formula  symmetry  case  observed  functional  remark  result
MgZn2O3  P3m1, No. 156  under biaxial strain of +3% in the (10-10) plane, other dimensions fixed  -  DFT-PBEsol  -  average nearest-neighbor distance 2.008 angstrom; minimum distance from O to its nearest neighbors 1.996 angstrom; distance from oxygen to the furthest atom in its first coordination sphere 2.033 angstrom
Al2PSb  R3m, No. 160  -  -  GW (G₀W₀@PBE)  -  computed band gap Eg 1.16 eV
Ba2HgZnO4  P4/mmm, No. 123  under biaxial strain of +2% in the (001) plane, other dimensions fixed  -  HSEsol  -  computed band gap Eg 1.21 eV
CrTiZrN3  P3m1  -  -  RPBE  doubtful: it includes the strain energy of another functional's geometry  ΔHf -1.09 eV per atom
TiTa  Cmmm  -  -  SCAN  doubtful: it includes the strain energy of another functional's geometry  ΔHf 0.06 eV per atom
rhombohedral Cr2Se3  R-3, No. 148  biaxially strained by -1.2% in the (0001) plane  -  DFT-PBE  -  strain component in the direction normal to (0001) 1.055 %
CdZnTe2  P-4m2, No. 115  under uniaxial strain of -0.8% in the [001] direction  -  DFT-PBEsol  -  reciprocal of the direction-averaged inverse hole effective mass 0.164 m0; total energy per atom referenced to zero strain 0.211 meV atom⁻¹; applied uniaxial stress (σ > 0 for tension) -0.258 GPa
WC-type NbN  -  under uniaxial strain of +1% in the [0001] direction  unstrained NbN (P-6m2): volume 10.44 Å³/atom (diffraction)  DFT-PBE  -  volume 11.2 Å³ per atom
Hf2IrAgSn2  R3m, No. 160  -  -  DFT (LDA)  -  reciprocal of the direction-averaged inverse hole effective mass 0.419 m0; polycrystalline shear modulus in the Voigt-Reuss-Hill approximation 63.20 GPa; VRH Young's modulus 165.1 GPa; elastic modulus C11 235.2 GPa; elastic modulus C12 100.4 GPa
SnMoS4  P3m1, No. 156  at 8 GPa  -  SCAN  -  computed band gap Eg 0.00 eV
Pb2GeSi5  Cm  -  -  DFT-PBE  -  ρ 5.132 g/cm^3; average nearest-neighbor distance 2.490 angstrom; cell parameter a 8.233 angstrom; b 8.359 angstrom; c lattice constant 5.900 angstrom; β angle of the conventional unit cell 90.62 deg
Al2PAs  R3m  -  -  PBE+D4  -  ΔHf -0.52 eV per atom